DFT results

tetragonal V2Pd (space group P4/nmm, #129), wavelength: 633, thickness: 10 | DFT-PBEsol | smallest eigenvalue of the plasma frequency tensor 2.97 eV | reflectivity at 633 nm 64 % | −ε1/ε2 at 633 nm 0.15 | color coordinate L* 83 | CIELAB a* 2 | b* (yellowness/blueness) 3
trigonal Rb2O (rubidium(I) oxide) (space group P-3m1, #164) | rev-vdW-DF2 | atomic volume 29.9 Å³ per atom [measured: Rb2O (Fm-3m): volume 25.52 Å³/atom (diffraction)]
tetragonal Cs2AgHgBr6 (space group I4/mmm, #139) | r2SCAN+rVV10 | total magnetic moment per atom 0.00 μB/atom
monoclinic YCuTe2 (space group P21/m, #11) | r2SCAN+D4 | highest hole effective mass in any crystal direction 0.85 m_e | hole DOS mass 0.43 m_e | VB1–VB2 splitting at the VBM 0.07 eV | minimum splitting between the top two valence bands near the VBM 0.00 eV | limited electron DOS mass 1.08 m_e
rhombohedral GaGeSe (space group R-3m, #166) | hybrid DFT (HSE06) | calculated energy gap 1.02 eV
trigonal VS2 (vanadium(IV) sulfide) (space group P-3m1, #164), wavelength: 633, thickness: 200 | PBEsol, for the best-conducting or the mean polarisation | lowest plasmon energy (best-conducting or mean polarization) 7.74 eV
1T-platinum ditelluride | DFT (r2SCAN) | calculated energy gap 0.00 eV [measured: PtTe2 (1T monolayer, P-3m1): band gap 0.51 eV (monolayer, film, scanning tunneling spectroscopy)]
RbScTe4 (space group P4/nbm) | DFT (r2SCAN) | electronic part of the relative permittivity (εel) 11.00
trigonal Pd2GeTe6 (space group P-3m1, #164) | r2SCAN, from the optical spectrum | Drude plasma frequency 4.53 eV
tetragonal Mg2RhH2 (space group I4/mmm, #139) | a learned potential, on a structure that the potential relaxed and DFT didn't | volume after relaxation with a machine-learning interatomic potential instead of DFT 11.01 Å³ per atom | E_f (MLIP energy and geometry, not DFT-relaxed) -0.101 eV atom⁻¹ | ML-potential decomposition energy (negative if stable, structure relaxed by the potential and not by DFT) 277 meV atom⁻¹
K3SBr (space group Pm-3m) | r2SCAN+rVV10 | atomic volume 41.3 Å³ per atom
Tl3FeF6 (space group Fm-3m) | r2SCAN+U | polar well depth 0.0 meV atom⁻¹ | polarization switching barrier 0.0 meV atom⁻¹